Simulation summary

Task: estimate the PBEsol result for AuSr<sub>2</sub>P in R-3m (remark: without LO-TO splitting).
Answer: ω<sub>max</sub>(Γ) 213 cm^-1

Task: estimate the PBEsol result for CsRbSe2 in Pmc21.
Answer: lowest ω<sub>opt</sub>(Γ) (< 0 if imaginary) 32.79 cm^-1, average electronic part of the relative permittivity 4.786 and long-wavelength refractive index n<sub>∞</sub> averaged over polarisation directions 2.188

Q: What does HSEsol+SOC give for Al<sub>2</sub>PtMo in P4/mmm?
A: The near-Fermi-level density of states (DOS, window half-width ≈ 0.2 eV) is 0.437 states/eV per atom and the ⟨v<sub>F</sub>⟩ is 3.184 10⁵ m/s.

Task: estimate the PBEsol result for Al<sub>2</sub>AsBi in I-42d (remark: without LO-TO splitting).
Answer: ω<sub>max</sub>(Γ) 348 cm^-1

Task: estimate the PET-OMat-S+D3(BJ) (machine-learned potential) result for AlKSi in P6<sub>3</sub>/mmc.
Answer: second-order elastic constant C<sub>44</sub> 13.12 GPa, ν (Hill average) 0.205, longitudinal wave speed c<sub>L</sub> in a polycrystal 5.869 km s⁻¹, transverse acoustic velocity v<sub>T</sub> in polycrystalline form 3.575 km s⁻¹ and θ<sub>D</sub>^el 389.7 K

Task: estimate the PBEsol result for PdSr<sub>3</sub>Ba<sub>2</sub> in Immm (-0.8% (001) biaxial strain).
Answer: lowest ω<sub>opt</sub>(Γ) (< 0 if imaginary) 30.05 cm^-1

Task: estimate the PBEsol result for Bi<sub>4</sub>Rh<sub>4</sub>TiHf<sub>3</sub> in P-43m.
Answer: lowest ω<sub>opt</sub>(Γ) (< 0 if imaginary) 70.43 cm^-1 and optical anisotropy Δn (n<sub>e</sub> − n<sub>o</sub>) 0.000

Task: estimate the PET-MAD-S 1.6 (machine-learned potential) result for TaZrCo<sub>4</sub>Si<sub>4</sub> in Cmmm (+1.6% (001) biaxial strain).
Answer: E<sub>strain</sub> 8.453 meV atom⁻¹ and direction-averaged in-plane stress σ<sub>ip</sub> (positive for tension) 6.392 GPa

Q: What does HISS give for Mg<sub>4</sub>SSe<sub>2</sub>Te in Pmm2?
A: The atomic volume is 26.9 Å^3/atom.

Q: What does PBEsol give for smithsonite (ZnCO3) in R-3c (at 4.5 GPa)?
A: The atomic volume is 9.0 Å^3/atom.
In the lab, ZnCO3 (R-3c) at ambient pressure shows a volume of 9.39 Å³/atom (diffraction).

Q: What does PBEsol give for Os<sub>2</sub>Mg<sub>2</sub>P in P4/mbm?
A: The second-order elastic constant C<sub>33</sub> is 206.0 GPa, the second-order elastic constant C<sub>44</sub> is 41.90 GPa, the ν (Hill average) is 0.326, the longitudinal wave speed c<sub>L</sub> in a polycrystal is 5.005 km s⁻¹, the transverse acoustic velocity v<sub>T</sub> in polycrystalline form is 2.546 km s⁻¹ and the θ<sub>D</sub>^el is 337.4 K.

Task: estimate the r2SCAN result for GaIn<sub>2</sub>N<sub>2</sub>As in P3m1 (in the unit cell of In<sub>2</sub>AlN<sub>2</sub>As).
Answer: lowest ω<sub>opt</sub>(Γ) (< 0 if imaginary) 23.91 cm^-1